Benchmark for In4Br7 (R-3m)

Lattice constant c: calculated: DFT-r2SCAN 47.07 Å | measured: 46.577 Å (diffraction)
Lattice constant a: calculated: DFT-r2SCAN 7.656 Å | measured: 7.577 Å (diffraction)
Volume: calculated: r2SCAN+rVV10 34.18 Å³/atom; DFT (LDA) 32.12 Å³/atom; PET-MAD-S 1.6 (machine-learned potential) 36.04 Å³/atom; DFT-PBEsol 34 Å³/atom; DFT-r2SCAN 36.2 Å³/atom | measured: 35.09 Å³/atom (diffraction)